ferruccite (NaBF$_4$) [Cmcm], (001)-oriented surface, film 13.8 angstroms in thickness
functional: PBE
IP: 9.22 eV

cubic ordered Sn$_{0.5}$Ge$_{0.5}$ [F$\bar{4}$3m], (110)-oriented surface, 6.5 Å thick hydrogen-passivated film
functional: PBEsol
IP: 4.60 eV

orthorhombic K$_2$PtS$_2$ [Immm], (010)-oriented surface, film 13.7 angstroms in thickness
functional: LAK
IP: 4.22 eV

rhombohedral ordered Hg$_{0.4}$Zn$_{0.6}$S$_{0.8}$Se$_{0.2}$ [R3m], (11$\bar{2}$0)-oriented surface, film 4.0 angstroms in thickness
functional: PBEsol
IP: 5.84 eV

rock-salt SnSe, (110)-oriented surface, film 4.2 angstroms in thickness
functional: PBE
IP: 4.76 eV
lab value: SnSe (orthorhombic (GeS-type, Pnma)): ionisation energy 4.92 eV ((100) face, XPS secondary cut-off)

LaYO3 [P3m1], (11-20) surface, 3.8 Å film
functional: PBEsol
IP: 4.43 eV

WS$_2$, neutral $\mathrm{Vac_{S}}$ defect in a sheet, 36-atom host supercell
functional: HSE06
IP: 6.11 eV

rutile GeO$_2$, (100)-oriented surface, film 4.4 angstroms in thickness
functional: PBE+D3(BJ)
IP: 8.57 eV

monoclinic Ag$_2$CO$_3$, (001)-oriented surface, film 14.8 angstroms in thickness
functional: PBE
IP: 6.31 eV

ε-InSe, freestanding sheet, 2-layer stack
functional: HSE06@PBE
IP: 5.99 eV

Ge-I, (001)-oriented surface, 7.1 Å thick hydrogen-passivated film
functional: PBE0@PBE
IP: 5.67 eV

rhombohedral Sb$_2$SeTe$_2$ [R$\bar{3}$m], freestanding sheet, 3-layer stack
functional: PBE+D4
remark: doubtful
IP: 3.75 eV

rhombohedral CaInAlO$_4$ [R3m], (11$\bar{2}$0)-oriented surface, film 6.8 angstroms in thickness
functional: PBEsol
IP: 5.22 eV

monoclinic ordered WS$_{1.5}$Se$_{0.5}$ [P2/m], freestanding sheet, 2-layer stack
functional: PBE0@PBE
IP: 5.50 eV

KCl, slab cut parallel to the (110) plane, approximately 11 Å thick, with Rb on the outermost K sites
functional: revPBE
IP: 5.01 eV

rutile TiO$_2$, (101)-oriented surface, film 7.4 angstroms in thickness
functional: PBEsol
IP: 6.50 eV
lab value: TiO2 (P42/mnm): ionisation energy 8.2 eV ((110) face)

monoclinic ZrO2 [P21/c], (010) surface, 10.5 Å film
functional: LDA
IP: 3.82 eV

trigonal ordered Cd$_{0.5}$Hg$_{0.5}$S$_{0.5}$Se$_{0.5}$ [P3m1], (11$\bar{2}$0)-oriented surface, film 4.3 angstroms in thickness
functional: vdW-DF-cx
IP: 5.88 eV

zinc-blende AlSb, (110)-oriented surface, film 8.8 angstroms in thickness
functional: rVV10
IP: 4.93 eV
lab value: ionisation energy 5.22 eV (single crystal, (110) face, 2e+17 carriers per cm³, 300 K, p-type, photoemission threshold)

rhombohedral TlSbPBr [R3m], (11$\bar{2}$0)-oriented surface, film 6.0 angstroms in thickness
functional: PBEsol
IP: 4.98 eV

trigonal Hf$_2$ZrSe$_6$ [P$\bar{3}$1m], freestanding sheet, 2-layer stack
functional: LDA
IP: 5.66 eV

hexagonal KCaCO$_3$F [P$\bar{6}$m2], (11$\bar{2}$0)-oriented surface, film 12.9 angstroms in thickness
functional: HSE06@PBE
IP: 7.11 eV

gamma-LiAlO$_2$, (001)-oriented surface, film 11.0 angstroms in thickness
functional: PBEsol
IP: 6.34 eV

tetragonal LiAgCl$_2$ [P4/mmm], (110)-oriented surface, film 5.3 angstroms in thickness
functional: HSE06@PBE
IP: 6.50 eV

LiLa2TaO6 [P21/c], (010) surface, 11.5 Å film
functional: PBE
IP: 5.57 eV

cubic TlCl [Fm$\bar{3}$m], (001)-oriented surface, film 9.8 angstroms in thickness
functional: PBE
IP: 5.59 eV

layered hexagonal AlN [P63/mmc], (0001) surface, 6.3 Å film
functional: PBE
IP: 5.41 eV
lab value: AlN (P63mc): ionisation energy 9.5 eV (air-exposed epitaxial film, unchanged after sputter and anneal, synchrotron ARUPS)

orthorhombic ScIn$_2$N$_3$ [Cmc2$_1$], (100)-oriented surface, film 10.7 angstroms in thickness
functional: r2SCAN
IP: 5.60 eV

CuPt-ordered InGaAs2 [R3m], (11-20) surface, 8.3 Å film
functional: SCAN
IP: 5.13 eV

H2ZnO2 [P-3m1], sheet, 4 layers
functional: r2SCAN+D3(BJ)-ATM
IP: 3.96 eV

monoclinic Ge$_2$SiN$_4$ [P2$_1$/m], (010)-oriented surface, film 6.1 angstroms in thickness
functional: PBE
IP: 6.16 eV

MgCdZnO3 [P3m1], (11-20) surface, 8.4 Å film
functional: vdW-DF-C09
IP: 5.39 eV